Calculated properties

DFT-PBE predicts that InSn (Pm-3m) has a density of states within about 0.2 eV of the Fermi energy of 0.511 states/eV per atom and an avg. Fermi velocity v_F of 13.36 10⁵ m/s.
rev-vdW-DF2 predicts that MoReS₄ (P6̄m2, hexagonal) has a density of states within about 0.2 eV of the Fermi energy of 0.591 states/eV per atom, a spin polarisation in the vicinity of the Fermi level of 8.91 % and a largest atomic spin magnetic moment of 0.239 μB.
DFT (r2SCAN) gives NiFe (P4/nmm, tetragonal) a density of states within about 0.2 eV of the Fermi energy of 0.850 states/eV per atom, an avg. Fermi velocity v_F of 3.394 10⁵ m/s, a spin polarisation in the vicinity of the Fermi level of -65.90 % and a largest atomic spin magnetic moment of 2.839 μB. In the lab, NiFe (alloy, Fm-3m) shows an ordered moment of 2.6 μB (for Fe, neutron diffuse scattering).
DFT-PBEsol gives InSe (P6₃/mmc, hexagonal) a density of states within about 0.2 eV of the Fermi energy of 0.322 states/eV per atom, an avg. Fermi velocity v_F of 7.853 10⁵ m/s and a ΔE relative to I4/mcm of 0.92 meV/atom.
DFT (r2SCAN) gives B₃SbN₂As₂ (P3m1, trigonal) (with the lattice vectors of B₃AlN₂As₂) a density of states within about 0.2 eV of the Fermi energy of 0.147 states/eV per atom.
DFT (LDA) gives CoAl3 (P4/mmm) (+2.4% biaxial strain in the (001) plane, other dimensions held) a density of states within about 0.2 eV of the Fermi energy of 0.508 states/eV per atom, an avg. Fermi velocity v_F of 5.381 10⁵ m/s, a total energy per atom referenced to zero strain of 14.48 meV/atom and a mean in-plane normal stress in the tension-positive convention of 6.500 GPa.
rSCAN gives TaAl (P4/mmm, tetragonal) (+2% [001] uniaxial strain) (remark: doubtful) a density of states within about 0.2 eV of the Fermi energy of 0.349 states/eV per atom.
r²SCAN+rVV10 predicts that Ti₃MoSi₃Ge (Pmm2, orthorhombic) (biaxially strained by +2.4% in the (100) plane) has a density of states within about 0.2 eV of the Fermi energy of 0.538 states/eV per atom and a mean in-plane normal stress in the tension-positive convention of 4.556 GPa.
DFT-PBEsol predicts that Ga2Sb3N4As (Imm2) (remark: doubtful) has a density of states within about 0.2 eV of the Fermi energy of 0.212 states/eV per atom.
DFT (LDA) gives rutile VO2 (P42/mnm) a density of states within about 0.2 eV of the Fermi energy of 0.780 states/eV per atom.
RPBE gives GePbCSn (P3m1, trigonal) (remark: doubtful) a density of states within about 0.2 eV of the Fermi energy of 0.276 states/eV per atom.
DFT-PBEsol gives TiTa (Cmmm, orthorhombic) (+3% [100] uniaxial strain) a density of states within about 0.2 eV of the Fermi energy of 1.788 states/eV per atom, an avg. Fermi velocity v_F of 3.563 10⁵ m/s, a total energy per atom referenced to zero strain of 3.854 meV/atom and a uniaxial tensile stress (negative in compression) of 2.175 GPa.
LAK predicts that WMoAgAl₅ (P4/mmm, tetragonal) (biaxially strained by +1.2% in the (100) plane) has a density of states within about 0.2 eV of the Fermi energy of 0.118 states/eV per atom.
LDA+U predicts that Li4CuMnO4 (P2/m) has a density of states within about 0.2 eV of the Fermi energy of 0.301 states/eV per atom, a spin polarisation in the vicinity of the Fermi level of -16.18 % and a largest atomic spin magnetic moment of 4.108 μB.
DFT (LDA) predicts that Ir2Pd2GeSi3 (Pm) has a density of states within about 0.2 eV of the Fermi energy of 0.240 states/eV per atom.
revPBE gives CsCl-type RuSi (remark: doubtful) a density of states within about 0.2 eV of the Fermi energy of 0.138 states/eV per atom.